Computed values

r2SCAN+rVV10 gives samarium(III) metaphosphate in No. 20 a volume of 13.0 Å³ per atom.
r2SCAN+U predicts that the manganese scandium niobium oxide Mn2ScNbO6 in No. 146 has a largest atomic moment of 4.19 μB, a magnetisation of 0.00 T and a lead of parallel spins over the best other order of -26 meV per magnetic atom.
r2SCAN predicts that Li6Ba2MgO6 in R-3 has a magnetic moment of 0.00 μB per atom.
r2SCAN predicts that manganese silicon nitride in No. 33 has a formation energy of -1.04 eV per atom.
r2SCAN gives WC-type osmium monoboride a density of 16.18 g/cm³, an energy above competing phases of -16 meV/atom, a cohesive energy of 7.42 eV/atom and a states at Fermi level of 0.24 per eV per atom.
PBEsol gives the zinc tantalum sulfide ZnTa3S6 in No. 193 a density of 7.37 g/cm³, an energy above competing phases of 23 meV/atom and a states at Fermi level of 0.29 per eV per atom.
the study of a defect (r2SCAN, along one configuration coordinate) predicts that N on O's site in KTl3(SeO3)2 in C2/m has a defect's Huang-Rhys factor of 15.3 and a room-temperature width of the acceptor's emission band of 0.52 eV.
r2SCAN gives the bismuth aluminum fluoride BiAlF6 in No. 148 a bulk modulus of 21 GPa.
HSE06 predicts that the barium strontium titanium oxide BaSr2Ti2O7 in No. 139 has a calculated least direct gap of 3.57 eV and a calculated band gap with spin-orbit coupling of 3.37 eV.
HSE06 predicts that Ba2Ge3SiO10 in No. 12 has a calculated band gap of 4.25 eV.
r2SCAN gives α-dibismuth trimolybdenum dodecaoxide a magnetic moment of 0.00 μB per atom.
r2SCAN predicts that In2Ga4O9 in P63/mcm has a bulk modulus of 204 GPa.
r2SCAN gives Pb3Bi24HfTe12Se12S4 in Cm a volume of 32.6 Å³ per atom.
the study of a defect in HSE06 (with r2SCAN's lattice and size correction) predicts that an antimony monovacancy (V_Sb) in erbium copper antimonide Er3Cu3Sb4 in No. 220 (remark: 4f levels left out) has a defect's acceptor level by HSE06, above the valence-band top of 0.49 eV, a distance of the anion vacancy's deepest level from a band edge, by HSE06 of 0.18 eV and a defect's donor level by HSE06, below the conduction-band bottom of 0.61 eV.
r2SCAN predicts that the cerium cadmium fluoride CeCdF6 in No. 148 has a calculated band gap of 2.90 eV.
band alignment in G0W0 (on r2SCAN's bands) gives the (001) facet of strontium bismuth indium oxide Sr2BiInO6 in No. 14 (against: water) (remark: from the mean of two faces 1.6 eV apart; about 1.5 eV more on a face of like energy) an ionisation energy by G0W0 of 6.53 eV, an electron affinity by G0W0 of 3.94 eV and a margin for making oxygen at pH 7 by G0W0 of 1.28 eV.
HSE06 gives the magnesium hafnium nitride MgHfN2 in No. 166 a complexity factor of the holes in HSE06 of 1.0, a hole mass in HSE06, in the lightest direction of 0.60 mₑ, a hole mass in HSE06, in the heaviest direction of 1.93 mₑ, a least vertical distance from the holes' band to the next, near its edge, in HSE06 of 0.08 eV, an assured complexity factor of the holes in HSE06 of 1.0 and an assured density-of-states mass of the holes in HSE06 of 0.79 mₑ.
r2SCAN predicts that Mn3TiN4 in P4/mmm has a mean linear thermal expansion at 300 K in the full quasi-harmonic approximation by r2SCAN of 10.3 10⁻⁶/K and a share of the positive part of the expansion at 300 K that modes with a negative Grüneisen parameter cancel, by r2SCAN of 2 %.
r2SCAN+U ΔSCF, scaled to measurement predicts that gadolinium orthoaluminate in No. 62 (remark: in a strongly distorted host) has an estimated energy of Ce³⁺'s lowest 4f-5d absorption of 3.38 eV.
r2SCAN+rVV10 predicts that spinel cadmium indium selenide has a shear modulus of 19 GPa and a Young's modulus of 51 GPa.
r2SCAN gives Sc2B2Cl in No. 194 a formation energy of -1.21 eV per atom.
HSE06 gives γ-magnesium orthogermanate a volume of 10.0 Å³ per atom. When Mg2GeO4 (Fd-3m) is measured, the volume is 10.01 Å³/atom (diffraction).
r2SCAN gives the iron cobalt germanide Fe3Co2Ge3 in No. 193 a formation energy of 0.05 eV per atom.
r2SCAN predicts that BaSc4Ru4 in I4/mmm has a density of 6.67 g/cm³, an energy above competing phases of 195 meV/atom, a cohesive energy of 5.12 eV/atom and a states at Fermi level of 0.61 per eV per atom.